N [P21], at 1 GPa by HSE06+D3 => calculated direct band gap 9.426 eV; vs expt.: N2 (Pa-3): optical gap = 8.5 eV (film, 6 K, VUV absorption)
cubic Bi2Ge2O7 [Fd-3m, No. 227], uniaxial strain ε = +2.4% along [001] by DFT (LDA) => calculated direct band gap 2.694 eV
tetragonal Cs2SH2Br4 [I4/mmm, No. 139] by DFT-HSE06 => calculated direct band gap 1.505 eV
rorisite (CaFCl) [P4/nmm, No. 129], -2.4% biaxial strain parallel to (001) by GW (G0W0 from LDA) => calculated direct band gap 8.813 eV
monoclinic Zr3HfSe12 [Cm, No. 8], uniaxial strain ε = +1.5% along [010] by HSE06+D3 => calculated direct band gap 1.529 eV, strain energy per atom 2.055 meV per atom, uniaxial stress (tension positive) 1.819 GPa
trigonal Pt4SnS3Se7 [P3m1, No. 156] by GFN1-xTB (tight binding) (remark: doubtful: the gap is so narrow that the bands may be crossed or inverted) => calculated direct band gap 0.408 eV
orthorhombic NbSc2SbO8 [Cmmm, No. 65] by AM05 => calculated direct band gap 1.449 eV
alpha-Zn3P2 [P42/nmc], +1.2% uniaxial strain along [001] by PBE0@PBE => calculated direct band gap 1.824 eV; vs expt.: unstrained Zn3P2 (tetragonal, P42/nmc): band gap = 1.5 eV (direct)
rhombohedral Zn7S5SeTe [R3m, No. 160], uniaxial strain ε = +1.5% along [0001] by DFT-HSE06 => calculated direct band gap 1.066 eV, strain energy per atom 1.675 meV per atom, uniaxial stress (tension positive) 1.663 GPa
orthorhombic SnAg2S2Te [Cmc21, No. 36], uniaxial strain ε = +1% along [100] by DFT-HSE06 => calculated direct band gap 1.205 eV, strain energy per atom 0.326 meV per atom, uniaxial stress (tension positive) 0.417 GPa
MgSc2HfO6 [R3] by DFT-HSE06 => calculated direct band gap 6.476 eV
orthorhombic GaInPAs [Pmm2, No. 25], +1.6% biaxial strain in (001), no Poisson relaxation by DFT-HSE06 => calculated direct band gap 0.939 eV, strain energy per atom 5.806 meV per atom, average in-plane stress (tensile positive) 2.356 GPa
monoclinic Hg4ZnBeS2Se4 [Cm, No. 8] by DFT-PBEsol (remark: doubtful: the gap is so narrow that the bands may be crossed or inverted) => calculated direct band gap 0.081 eV
monoclinic C6H4S4 [P21/c, No. 14], at p = 6 GPa by rVV10 => calculated direct band gap 0.779 eV
chalcopyrite zinc germanium diphosphide [I-42d, No. 122], -0.5% biaxial strain parallel to (110) by DFT-HSE06 => calculated direct band gap 2.038 eV, hole effective mass (harmonic mean over directions) 0.250 m₀, strain energy per atom 0.564 meV per atom, average in-plane stress (tensile positive) -0.929 GPa; vs expt.: unstrained ZnGeP2 (I-42d): smallest direct gap = 2.39 eV (300 K, reflectance spectra); unstrained ZnGeP2 (chalcopyrite, I-42d): hole mass = 0.5 m_e
monoclinic HgCd2S2Te [Cm, No. 8] by DFT-r2SCAN => calculated direct band gap 0.448 eV
cubic calcium dihydride [Fm-3m, No. 225], +1% biaxial strain in (001), no Poisson relaxation by BLYP+D3 => calculated direct band gap 2.946 eV
tetragonal Pb2TiCaO6 [P4mm, No. 99], with the lattice vectors of BaTiPb2O6 by HSEsol => calculated direct band gap 2.583 eV
orthorhombic corrosive sublimate [Pnma, No. 62], +3% biaxial strain parallel to (100) by HSE06+D3 => calculated direct band gap 4.461 eV, strain energy per atom 2.360 meV per atom, average in-plane stress (tensile positive) 0.439 GPa; vs expt.: unstrained HgCl2 (Pnma): optical gap = 4.45 eV (300 K, optical absorption edge)
trigonal AlGaAs2 [P3m1, No. 156] by DFT-HSE06 => calculated direct band gap 1.624 eV
monoclinic C6H4BrNO3 [P21/c, No. 14], at p = 2 GPa by r²SCAN+rVV10 => calculated direct band gap 1.498 eV
orthorhombic InScS3 [Cmc21, No. 36] by r²SCAN+D3(BJ) => calculated direct band gap 2.103 eV
pyrite-type SiN2, uniaxial strain ε = +2.4% along [001] by mBEEF => calculated direct band gap 6.290 eV
trigonal Ga2Mg2S5 [P-3m1, No. 164], +1% biaxial strain parallel to (0001) by sX-LDA => calculated direct band gap 1.942 eV, strain energy per atom 1.249 meV per atom, average in-plane stress (tensile positive) 1.517 GPa
tetragonal CHN, at p = 3 GPa by MGGAC => calculated direct band gap 7.166 eV
cubic Ag3SO4F [P-43m, No. 215], -2.4% biaxial strain parallel to (001) by DFT-HSE06 => calculated direct band gap 3.699 eV, hole effective mass (harmonic mean over directions) 1.268 m₀, strain energy per atom 2.144 meV per atom, average in-plane stress (tensile positive) -0.916 GPa
tetragonal Al4BP5 [I-4m2, No. 119] by B3LYP => calculated direct band gap 2.451 eV
monoclinic Al2K2S3Te [C2, No. 5] by DFT-HSE06 => calculated direct band gap 4.219 eV
monoclinic Cu2SrSe2 [C2/c, No. 15] by DFT-HSE06 => calculated direct band gap 1.797 eV, hole effective mass (harmonic mean over directions) 0.509 m₀
rhombohedral CS14 [R-3m, No. 166], at p = 6 GPa by r²SCAN+D4 => calculated direct band gap 2.419 eV
orthorhombic KCNSe [Pbcm, No. 57] by HSE06@PBE => calculated direct band gap 4.740 eV
trigonal Cd2BaP2 [P-3m1, No. 164], -3% biaxial strain parallel to (11-20) by HSE06@PBE => calculated direct band gap 1.459 eV; vs expt.: unstrained Cd2BaP2 (P-3m1): band gap = 1.46 eV (powder, photoluminescence)